| formula | space group | case | theory | remark | result | observed |
|---|---|---|---|---|---|---|
| SrCH<sub>2</sub>O<sub>3</sub>Cl | #12 | - | MACE-MPA-0 (machine-learned potential) | - | Debye temperature derived from elastic moduli 315.9 K | - |
| tungsten mononitride (WN) | #194 | substitutional tin impurity at the tungsten site (site 1 of 2), 1 in 16 | PET-OMat-S (machine-learned potential) | - | substitution energy E<sub>sub</sub> 3.9 eV | - |
| gadolinium dicarbide (GdC<sub>2</sub>) | #139 | (110) face, 13.0 Å film | r2SCAN+rVV10 | not the ground state | E<sub>vac</sub> − E<sub>F</sub> 2.6 eV | - |
| aluminum nitride (AlN) | - | substitutional lead impurity at the aluminum site, under -1.5% of biaxial strain in the (0001) plane, 1 in 18 | r2SCAN+rVV10 | - | net magnetic moment of the simulation cell (spin only) 1 μB; highest spin moment of any atom 0.219 μB | - |
| Ga<sub>2</sub>CO(11-20) | #156 | 8.3 Å film | PBE | - | surface energy σ 1.0 J m-2 | - |
| W<sub>2</sub>MoSi<sub>6</sub> | #12 | - | PET-MAD-S 1.6 (machine-learned potential) | - | lowest zone-center optical phonon frequency (negative if imaginary) 166.4 cm-1 | - |
| Li<sub>2</sub>TaNbO<sub>6</sub> | #12 | - | PBE | doubtful: it includes the strain energy of another functional's geometry | E<sub>form</sub> -2.6 eV per atom | - |
| yellow thallium iodide | - | 2D sheet, 3 layers | rev-vdW-DF2 | - | avg. NN distance r<sub>NN</sub> 3.315 Å; thickness between the outermost atoms 16.55 Å; mean interlayer spacing ⟨d⟩ 6.471 Å | - |
| PtSeTe | P-3m1 | Fe substituting for Pt (next to 6 Te), 1 in 8 | PBE | - | substitution energy E<sub>sub</sub> 0.8 eV | - |
| tungsten dioxide (WO<sub>2</sub>) | #14 | - | PBEsol | - | mean nearest-neighbour (NN) distance of tungsten for a coordination number of 7 2.070 Å | - |
| InGaNAs | #156 | - | PET-OMat-S (machine-learned potential) | - | polycrystalline shear modulus in the Voigt-Reuss-Hill approximation 36.17 GPa; Young's modulus (Voigt–Reuss–Hill average) 94.19 GPa; stiffness matrix element C11 142.8 GPa; stiffness matrix element C12 52.51 GPa; stiffness matrix element C13 39.23 GPa; stiffness matrix element C33 166.3 GPa | - |
| zirconium carbosulfide MAX phase | - | neutral sulfur vacancy defect, 32-atom cell | PBEsol | - | D(E) averaged from about 0.4 eV below to about 0.4 eV above E<sub>F</sub> 0.270 states/eV per atom | - |
| TaNbRu2 | P4/mmm | W substituting for Ta, 1 in 8 | PET-MAD-S 1.6 (machine-learned potential) | - | substitution energy E<sub>sub</sub> 1.1 eV | - |
| cubic Cs₂MnH₆ | No. 225 | - | revPBE | - | orientationally averaged effective hole mass (harmonic average) 1.871 m_0; highest spin moment of any atom 3.017 μB | - |
| Bi<sub>3</sub>Sb<sub>3</sub>Se<sub>8</sub>S | - | 2D sheet | PBE+D3(BJ) | - | CBM depth below vacuum 5.0 eV | - |
| Ta2O5 | Cmmm | neutral O interstitial, 28-atom cell | PBE0@PBE | - | computed largest spacing between adjacent energy levels near the Fermi level 4.681 eV; computed ε(lowest unoccupied) − ε(highest occupied) 4.681 eV | undoped Ta2O5 (Amm2): band gap = 4.0 eV (powder, diffuse reflectance) |
| TaNbN<sub>2</sub> | #187 | substitutional vanadium impurity at the tantalum site, 25% V | PBE | - | D(E) averaged from about 0.4 eV below to about 0.4 eV above E<sub>F</sub> 0.219 states/eV per atom | - |
| In3AlGa2S3Se3 | Cm | - | PBE+D3(BJ) | - | CBM effective mass 0.15 m_0 | - |
| CsCl-type cobalt aluminide | - | - | PBE+U | - | D(E) averaged from about 0.4 eV below to about 0.4 eV above E<sub>F</sub> 0.361 states/eV per atom | - |
| InAl3Ga2As6 | P3m1 | - | PET-MAD-S 1.6+D3(BJ) (machine-learned potential) | - | enthalpy of mixing ΔH<sub>mix</sub> from the P3m1 end members InGa<sub>5</sub>As<sub>6</sub> and InAl<sub>5</sub>As<sub>6</sub> 0.661 meV atom⁻¹ | - |
| β-silicon nitride | - | - | PBE+D3(BJ) | - | computed largest spacing between adjacent energy levels near the Fermi level 4.246 eV; computed ε(lowest unoccupied) − ε(highest occupied) 4.246 eV | Si3N4 (amorphous): band gap = 5.0 eV (approximate value) |
| chalcopyrite CuAlS2 | I-42d | Si substituting for Al, 1 in 8 | AM05+U | doubtful | net magnetic moment of the simulation cell (spin only) 0.003 μB; highest spin moment of any atom 0.000 μB | - |
| Ta2NbCo3Ge2Si | Amm2 | - | PBE | - | net spin moment 0.2 μB per atom | - |
| 4H-silicon carbide | - | substitutional gallium impurity at the silicon site (site 2 of 2), 1 in 16 | MACE-MPA-0 (machine-learned potential) | - | substitution energy E<sub>sub</sub> 1.6 eV | - |